Calculated properties

Experiment gives CaTiO3 (perovskite) a band gap of 3.5 eV (approximate value).
Q: What does revPBE give for cubic calcium titanium oxide (Pm3̄m)?
A: The calculated VBM–CBM gap is 1.89 eV.

Q: What does rev-vdW-DF2 give for Sn₃Zr₅ (P6₃/mcm)?
A: The cell volume per atom is 22.5 Å³ per atom.

Task: estimate the BEEF-vdW result for rhombohedral titanium(III) fluoride (R3̄c).
Answer: magnetic moment per atom 0.25 μ_B/atom

In the lab, EuPO4 (P21/c) shows a bulk modulus of 127 GPa (polycrystal).
Q: What does revPBE, Reuss's bound, as under hydrostatic pressure give for europium(III) phosphate (P2₁/c)?
A: The bulk modulus K is 76 GPa.

When USi2 (I41/amd) is measured, a = 3.98 Å (X-ray diffraction).
Q: What does vdW-DF-cx give for uranium disilicide (I4₁/amd)?
A: The lattice parameter along the a axis is 3.876 Å and the lattice parameter c is 14.118 Å.

In the lab, CdGeP2 (I-42d) shows a band gap of 1.8 eV (0 K).
Task: estimate the r2SCAN0 result for chalcopyrite cadmium germanium phosphide (I4̄2d).
Answer: calculated VBM–CBM gap 2.64 eV

Task: estimate the vdW-DF-cx result for chalcopyrite zinc germanium arsenide (I4̄2d).
Answer: bulk modulus K 66 GPa

Task: estimate the GGA-PBEsol result for A15 Nb3Al (Pm-3n).
Answer: cell volume per atom 17.0 Å³ per atom

Task: estimate the PBE+D3 result for tetragonal zircon BVO.
Answer: E_f -1.98 eV/atom

When LaSi (Pnma) is measured, the volume is 25.16 Å³/atom (diffraction).
Q: What does HSE give for FeB-type lanthanum monosilicide?
A: The cell volume per atom is 25.6 Å³ per atom.

Task: estimate the RPBE result for CsCl-type RhGd.
Answer: spin magnetic moment of Gd 6.97 μ_B and spin magnetic moment of Rh 0.10 μ_B

Task: estimate the optB88-vdW result for Bi₂Ge₃O₉ (P6₃/m).
Answer: bulk modulus K 52 GPa

Q: What does HSEsol give for half-Heusler ZrNiSn (F-43m)?
A: The bulk modulus K is 143 GPa.

Task: estimate the r2SCAN0 result for L12-ordered Pt₃Co.
Answer: bulk modulus K 237 GPa

As measured, TaMn2 (P63/mmc) has a formation enthalpy of -43 kJ/mol (give or take 0.026, by direct synthesis calorimetry).
Q: What does BEEF-vdW, with its ensemble's spread give for TaMn2 (P63/mmc)?
A: The E_f is -0.23 eV/atom.

Task: estimate the optB88-vdW result for Cs2HgCl4 (Pnma).
Answer: E_f -1.65 eV/atom

Measurements on Nb2C (phase not stated) find a formation enthalpy of -185.8 kJ/mol (298 K).
Task: estimate the rVV10 result for alpha-niobium subcarbide (Pnma).
Answer: E_f -0.46 eV/atom

As measured, MgAg (Pm-3m) has a C11 of 87.2 GPa (beta', single crystal, 77 K) and a C12 of 56 GPa (B2, single crystal, 298 K).
Task: estimate the r2SCAN+D4 result for B2 MgAg (Pm-3m).
Answer: shear modulus of a randomly oriented polycrystal 33.3 GPa, effective isotropic Young modulus Y 86.8 GPa, orientation-averaged Poisson's ratio 0.302, elastic constant C11 93.0 GPa, elastic constant C12 63.2 GPa and elastic constant C13 63.2 GPa

In the lab, Mo3Si (Pm-3n) shows a C44 of 130 GPa (single crystal, nanoindentation).
Q: What does vdW-DF-cx give for Cr3Si-type trimolybdenum silicide?
A: The elastic constant C33 is 499 GPa, the elastic constant C44 is 116 GPa and the elastic constant C66 is 116 GPa.

Measurements on As4S3 (Pnma) find a = 9.12, b = 7.99, c = 10.1 Å (diffraction, on the paper's own axes).
Q: What does SCAN give for dimorphite (tetraarsenic trisulfide) (Pnma)?
A: The lattice parameter along the a axis is 9.284 Å, the lattice parameter b is 8.216 Å and the lattice parameter c is 10.351 Å.

Experiment gives Li2BeF4 (R-3) a formation enthalpy of -2274 kJ/mol, or -3.367 eV/atom (298 K).
Q: What does B3LYP give for phenakite-type lithium tetrafluoroberyllate?
A: The E_f is -3.44 eV/atom.

Q: What does HSE06+D3 give for potassium sulphate (Pnma) (remark: the highest of several in any direction)?
A: The ω_LO(Γ) is 1230 cm⁻¹.

Q: What does r2SCAN+rVV10 give for TiBaSi₃O₉ (P6̄c2)?
A: The shear modulus of a randomly oriented polycrystal is 61.4 GPa, the effective isotropic Young modulus Y is 158 GPa, the orientation-averaged Poisson's ratio is 0.287, the elastic constant C11 is 200 GPa, the elastic constant C12 is 72.0 GPa and the elastic constant C13 is 87.2 GPa.

Q: What does r2SCAN+D3 give for orthoferrite ytterbium ferrite?
A: The E_f is -2.62 eV/atom.

Q: What does HSE give for rock-salt chromium mononitride?
A: The calculated VBM–CBM gap is 1.45 eV.

Measurements on PbNb3 (Pm-3n) find a volume of 18.96 Å³/atom (diffraction).
Task: estimate the r²SCAN result for A15 PbNb₃.
Answer: cell volume per atom 19.2 Å³ per atom

Task: estimate the QSGW with the vertex result for diamond-cubic germanium (on the r2SCAN structure).
Answer: calculated min. direct gap 0.94 eV

Experiment gives EuSe (Fm-3m) a zone-centre TO phonon of 127.8 cm⁻¹ (cubic, 300 K, IR measurement).
Q: What does PBE+D3 give for rock-salt EuSe (Fm-3m)?
A: The ω_TO(Γ) is 148 cm⁻¹.

In experiments on Li2Se (Fm-3m), the formation enthalpy is -425.8 kJ/mol (electrochemistry and calorimetry).
Task: estimate the optB88-vdW result for antifluorite Li2Se (Fm-3m).
Answer: E_f -1.36 eV/atom

In experiments on Na2S (Fm-3m), the bulk modulus is 49.4 GPa (antifluorite).
Q: What does DFT-LDA give for antifluorite sodium sulphide?
A: The bulk modulus K is 34 GPa.

Measurements on ZrSe3 (P21/m) find a = 5.415, b = 3.753, c = 9.473 Å (295 K, powder X-ray diffraction, on the paper's own axes).
Task: estimate the OFR2 result for zirconium triselenide (P2₁/m).
Answer: lattice parameter along the a axis 5.404 Å, lattice parameter b 3.747 Å, lattice parameter c 9.586 Å and β 95.67 deg

When Ca3Ga3TaSi2O14 (P321) is measured, the C11 is 156.4 GPa (296 K, at constant electric field), the C12 is 74.6 GPa (296 K, at constant electric field) and the C13 is 70.6 GPa (4.2 K, ultrasonic pulse-echo).
Task: estimate the r2SCAN+rVV10 result for catangasite (P321).
Answer: shear modulus of a randomly oriented polycrystal 43.5 GPa, effective isotropic Young modulus Y 116 GPa, orientation-averaged Poisson's ratio 0.334, elastic constant C11 165 GPa, elastic constant C12 81.5 GPa and elastic constant C13 83.9 GPa